Calculated properties

Formula & Space group & System & Theory & Remark & ω_max(Γ) [cm⁻¹] & experiment \\
\hline
R8 Si & - & uniaxial strain ∥ [0001]: +1% & r²SCAN & without LO-TO splitting & 476 & unstrained Si (diamond, Fd-3m): highest zone-centre phonon 521 cm⁻¹ (Raman scattering) \\
RbSbRu2O6 & No. 123 & - & SevenNet-l3i5 (machine-learned potential) & without LO-TO splitting & 646 & - \\
NbW & No. 65 & - & PET-MAD-S 1.6 (machine-learned potential) & without LO-TO splitting & 198 & - \\
Na6GeSe & No. 187 & - & MACE-MPA-0 (machine-learned potential) & without LO-TO splitting & 189 & - \\
Na2Be2AsSb & No. 187 & - & LDA & doubtful; without LO-TO splitting & 660 & - \\
SnHfO3 & Pm-3m & - & GGA-PBE & without LO-TO splitting & 552 & - \\
HfZrO4 & No. 115 & - & GGA-PBE & without LO-TO splitting & 644 & - \\
ZnSiN2 & No. 156 & ε_biax = +3.6% in the (0001) plane & GGA-PBEsol & without LO-TO splitting & 960 & - \\
WMoSTe3 & P3m1 & +2% biaxial strain in the (0001) plane, other dimensions held & rev-vdW-DF2 & doubtful: the k-mesh, or the interpolation on it, may be too coarse; without LO-TO splitting & 374 & - \\
HfZr6TiN8 & No. 10 & - & SevenNet-l3i5 (machine-learned potential) & without LO-TO splitting & 528 & - \\
FeCoB2 & No. 31 & - & PET-OMat-S (machine-learned potential) & without LO-TO splitting & 730 & - \\
CdHgTe2 & No. 31 & - & MACE-MPA-0+D3(BJ) (machine-learned potential) & without LO-TO splitting & 145 & - \\
Li2HgGa2As & No. 156 & - & PET-OMAD-S (machine-learned potential) & without LO-TO splitting & 270 & - \\
Pb2SSe & No. 166 & ε_biax = +1.5% in the (0001) plane & r²SCAN & without LO-TO splitting & 187 & - \\
BaSrTi2O6 & Amm2 & - & r²SCAN & without LO-TO splitting & 722 & - \\
ScInGa2O6 & No. 164 & - & GGA-PBEsol & without LO-TO splitting & 664 & - \\
In4GaAlP6 & No. 8 & - & GGA-PBEsol & without LO-TO splitting & 404 & - \\
NiV2 & No. 225 & - & GGA-PBEsol & without LO-TO splitting & 235 & - \\
Ta4NbMoC2N4 & No. 156 & - & MACE-MPA-0 (machine-learned potential) & without LO-TO splitting & 508 & - \\
hexagonal GaP & - & - & GGA-PBEsol & without LO-TO splitting & 366 & GaP (F-43m): highest zone-centre phonon 366 cm⁻¹ (300 K, infrared reflectivity) \\
Pb3SSe2 & No. 164 & - & GGA-PBEsol & without LO-TO splitting & 125 & - \\
Sr2NbSnO6 & No. 123 & - & CHGNet 0.3.0 (machine-learned potential) & without LO-TO splitting & 672 & - \\
Cd3In2SnO8 & No. 8 & - & SevenNet-l3i5+D3(BJ) (machine-learned potential) & without LO-TO splitting & 661 & - \\
Al3SbAs2 & No. 156 & - & PET-OMat-S (machine-learned potential) & without LO-TO splitting & 356 & - \\
AgPb & No. 221 & - & MACE-MPA-0 (machine-learned potential) & without LO-TO splitting & 64 & - \\
2H-WS2 & P63/mmc & -2.25% uniaxial strain along [11-20] & r2SCAN+D3(BJ) & without LO-TO splitting & 449 & WS2 (P63/mmc): highest zone-centre phonon 438 cm⁻¹ (at 300 K, by infrared reflectance, on a pressed pellet) \\
InAl7N8 & Pm & on the lattice of GaAl7N8 & GGA-PBE & without LO-TO splitting & 843 & - \\
hexagonal-diamond Ge & - & ε_biax = +1.5% in the (0001) plane & GGA-PBEsol & doubtful; without LO-TO splitting & 288 & unstrained Ge (4-layer polytype, P63/mmc): highest zone-centre phonon 299 cm⁻¹ (powder, Raman) \\
AuBr & P42/ncm & -4.5% uniaxial strain along [100] & PBE+D4 & without LO-TO splitting & 239 & - \\
C15 ZrNi2 & - & - & PET-OMat-S (machine-learned potential) & without LO-TO splitting & 329 & - \\
MgY4ScRh2 & No. 166 & - & PET-OMat-S (machine-learned potential) & without LO-TO splitting & 251 & - \\
GeSi2Sb4 & P21/m & - & PET-OMat-S (machine-learned potential) & without LO-TO splitting & 330 & - \\